DFT results

- trigonal Ta3Mn7FeAl [P3m1, trigonal]: DFT-r2SCAN magnetization M 0.00 μB/atom
- CdGaSbS [Pmn21], (100) surface: r2SCAN+rVV10 surface energy σ 0.58 J/m²
- orthorhombic NaSrAsS4 [Ama2, orthorhombic], light: 405, lifetime: 1, gap: G0W0, bands: semilocal: a photovoltaic cell's simulation (drift-diffusion, with G0W0's gap and AMSET on r2SCAN's bands) power conversion efficiency under 405 nm laser illumination 0.00 %
- orthorhombic MgSiAsP [I2_12_12_1, orthorhombic]: DFT-HSE06 calculated band gap E_g 1.89 eV
- orthorhombic Au2TiAl [Pmmn, orthorhombic]: DFT-r2SCAN formation enthalpy -0.46 eV per atom
- K2Ca4Si8O21 [P-1]: DFT-r2SCAN mean atomic volume 13.7 Å^3/atom; vs measured: volume 13.75 Å³/atom (298 K, diffraction)
- tetragonal Cu2GaBS4 [I-4, tetragonal]: r2SCAN+rVV10 formation enthalpy -0.58 eV per atom
- monoclinic Nb3H2 [C2/m, monoclinic]: DFT-r2SCAN magnetization M 0.00 μB/atom
- K2C3O3N3H [Cmcm]: DFT-r2SCAN density ρ 2.30 g/cm³, energy relative to competing phases -22 meV per atom, E_coh per atom 5.17 eV per atom
- Ba2CaRh [Immm]: DFT-r2SCAN shear modulus of elasticity 9 GPa, E-modulus 23 GPa
- MgGeAsP [I212121]: DFT-HSE06 calculated band gap E_g 1.94 eV
- tetragonal FeCo4Al3 [P4/mmm, tetragonal], j: 0.4, double counting: fixed, bands: r2scan, kelvin: 600: r2SCAN+DMFT at 600 K with J = 0.4 eV and a fixed double counting magnetic-ion share of the DMFT DOS at the gap edge where that share is smaller (0 if gapless or if a wide band sets the gap) 0.00 %
- RbAlP [C2/m]: DFT-HSE06 calculated band gap E_g 1.17 eV
- trigonal diiron silicide(0001) surface [P-3m1, trigonal]: DFT-r2SCAN E_vac − E_F 4.11 eV
- monoclinic Li4Sr3Ge2N6 [C2/m, monoclinic]: DFT-r2SCAN magnetization M 0.00 μB/atom
- C14 ZrFe2 [P63/mmc]: r2SCAN+DMFT at 600 K with a fixed double counting magnetic-ion share of the DMFT DOS at the gap edge where that share is smaller (0 if gapless or if a wide band sets the gap) 0.00 %, average long-lived magnetic moment of the Fe atoms from DMFT 0.79 μ_B
- rhombohedral Sr2FePtO6 [R-3, rhombohedral]: DFT-HSE06 (remark: the magnetic order is undecided) maximum atomic magnetic moment μ_max 3.98 μ_B, spontaneous magnetization 0.10 T, magnetic energy difference ΔE = E_other − E_FM (lowest-energy other order) -1 meV per magnetic atom
- tetragonal InAlSb2 [P-4m2, tetragonal]: DFT-r2SCAN optical dielectric constant calculated with r2SCAN 11.98
- hexagonal antiperovskite Ba3SbN(10-11) surface [P6_3/mmc, hexagonal]: DFT-r2SCAN (remark: may be polar) surface energy σ 0.52 J/m²
- InAsO3 [R3m], (11-20) surface: DFT-r2SCAN surface energy σ 0.89 J/m²
- monoclinic potassium dititanate [C2/m, monoclinic]: DFT-r2SCAN shear modulus of elasticity 33 GPa, E-modulus 86 GPa
- tetragonal SrZnAsF(101) surface [P4/nmm, tetragonal]: r2SCAN+rVV10 surface energy σ 0.84 J/m²
- cubic Mg3GaN(100) surface [Pm-3m, cubic]: DFT-r2SCAN surface energy σ 0.86 J/m²
- tetragonal ThTc2Si2 [I4/mmm, tetragonal]: anisotropic Eliashberg theory in r2SCAN superconducting transition temperature from anisotropic Eliashberg theory with the r2SCAN functional 5.4 K
- Ti2ZnN MAX phase: DFT-r2SCAN density ρ 5.59 g/cm³, energy relative to competing phases 39 meV per atom, E_coh per atom 5.05 eV per atom, electronic DOS g(E_F) 0.47 per eV per atom
- Fe4Al3Si [P4/mmm]: DFT-PBEsol (remark: the magnetic order is undecided) maximum atomic magnetic moment μ_max 0.68 μ_B, spontaneous magnetization 0.22 T, spin polarization ratio at the Fermi energy (absolute value) 56 %, magnetic energy difference ΔE = E_other − E_FM (lowest-energy other order) 2 meV per magnetic atom
- orthorhombic CoAlSi [Pnma, orthorhombic]: DFT-r2SCAN calculated band gap E_g 0.00 eV
- rhombohedral Ta2Al4C5 [R-3m, rhombohedral]: DFT-r2SCAN formation enthalpy -0.35 eV per atom
- cubic CaCuBi [F-43m, cubic]: DFT-r2SCAN relative energy of the ZrBeSi-type structure -12 meV per atom
- monoclinic GaV3O8 [Cm, monoclinic]: r2SCAN+U shear modulus of elasticity 62 GPa, E-modulus 164 GPa
- trigonal SrCd2As2(10-11) surface [P-3m1, trigonal]: r2SCAN+rVV10 surface energy σ 0.59 J/m²
- Ta5Mo6Fe [Immm], (123) surface: DFT-r2SCAN surface energy σ 2.83 J/m²